Calculated properties

[r²SCAN with HSE06 band edges] orthorhombic Mg2AsN3 [Cmc2_1], Li-on-Mg substitution (remark: further charges may be stable): zero-phonon line (ZPL) for electron capture at q = 0 = 3.07 eV, Franck–Condon shift for electron capture at charge 0 = 0.80 eV, average phonon energy for electron capture in charge state 0 = 63 meV, lower limit on the Huang–Rhys factor for electron capture by a center of charge 0 = 12.7, classical barrier for nonradiative electron capture in the 0 charge state = 1.60 eV, emission peak energy for radiative electron capture in charge state 0 = 2.27 eV
[HSE06] alpha-SnO [P4/nmm], Ga on Sn's site next to a vacancy of O: (+1/−1) level relative to the valence band maximum = 0.54 eV, (+1/−1) level's depth below the conduction band minimum = 0.07 eV
[HSE06] m-hafnia, complex formed by a N-on-O substitution and a Si-on-Hf substitution (remark: some electrons of N_O–Si_Hf(-2) may be the host's own): (−1/−2) level relative to the valence band maximum = 5.44 eV, (−1/−2) level's depth below the conduction band minimum = 0.24 eV
[r²SCAN+U] franklinite (ZFO): formation energy = -1.71 eV atom⁻¹; vs lab value: formation enthalpy = -1172 kJ/mol, or -1.735 eV/atom (298 K, Barin's thermochemical tables)
[r²SCAN+rVV10] monoclinic Yb3LaS6 [P2_1/m], (10-2) slab, La-terminated, with S beneath: sphere-integrated magnetisation of the outermost ytterbium atoms = 0.61 Bohr magnetons
[r²SCAN with HSE06 band edges] wolframite indium tantalate, missing Ta atom (remark: further charges may be stable): ZPL (h⁺ capture at q = -2) = 2.83 eV, relaxation energy E_rel (hole capture, initial charge -2) = 1.09 eV, mean phonon energy of the q → q + 1 hole-capture transition with q = -2 = 71 meV, lower bound on the electron–phonon coupling strength (Huang–Rhys S) for hole capture at defect charge -2 = 15.3, classical NMP hole-capture barrier (initial charge state -2) = 0.69 eV, free-to-bound emission peak (radiative hole capture, initial q = -2) = 1.74 eV
[r2SCAN] hexagonal PdMgY [P-62m], neutral missing Pd atom, 1a site (0, 0, 0), Pd-rich conditions: ΔE_f without atomic relaxation = 2.34 eV, total magnetic moment change ΔM = 0.0 Bohr magnetons
[r2SCAN] monoclinic ZrO2 [P21/c], Ca on Zr's site next to Cl on O's site (remark: the host may rearrange around Ca_Zr–Cl_O(+2); a lower state of Ca_Zr–Cl_O(+2) may be missing; the host may rearrange around Ca_Zr(0)): pair binding energy for (Ca_Zr-Cl_O)^+2 from Ca_Zr^0 + Cl_O^+2 (positive = bound) = 1.01 eV
[r²SCAN with HSE06 band edges] cubic In3P2O8 [I-43d], Cl-on-O substitution, site 48e, (x, y, z) = (0.04, 0.38, 0.13), μ limit with the lowest defect E_form: ΔE_f(q = +1) with the Fermi energy at the VBM = -0.60 eV, ΔE_f(q = -1) with the Fermi energy at the VBM = 5.19 eV
[r²SCAN+rVV10 with HSE06 band edges] rhombohedral ScSb3Te6 [R-3m], Zr-on-Sc substitution (remark: further charges may be stable): number of unpaired electrons in the +1 charge state = 0.00, number of unpaired electrons in the 0 charge state = 1
[r2SCAN] tetragonal Pd2LaO4 [I4_1/a], (101) slab, O-terminated, with LaO beneath and, on the other side, O-terminated, with O and 3 Pd beneath: mean specific surface energy = 1.35 J/m2, mean tensile surface stress averaged over in-plane directions = 0.5 N/m
[r2SCAN] Hf3TiO8 [I-42m], Hf and Ti on each other's sites, charge: 0: energy cost of swapping two nearby atoms = 0.37 eV
[HSE06] monoclinic V2CoSe4 [C2/m], (40-1) slab, terminated by Co0.5Se0.5 (out of CoSe2), with half a layer of V, half a layer of Se, half a layer of Se, half a layer of V, Co0.5Se1.5 (out of CoSe2) and V beneath, from the bulk band edges: electron affinity = 4.07 eV
[r2SCAN] monoclinic barium orthotitanate (Ba2TiO4) [P2_1/c], (010) slab, terminated by half a layer of Ba2O2, with Ba, 2 O, Ti, O, O, Ti, 2 O, Ba and Ba2O2 beneath: isotropic surface stress f (tensile positive) = 0.5 N/m
[r2SCAN] Mg6Se5S [C2/m], (10-1) surface, ending in Mg6Se5S over Mg6Se5S: surface energy σ = 0.41 J/m2
[r²SCAN+rVV10] monoclinic CeKSiS4 [P2_1/m], (001) slab, K-terminated, with S beneath: isotropic surface stress f (tensile positive) = 0.1 N/m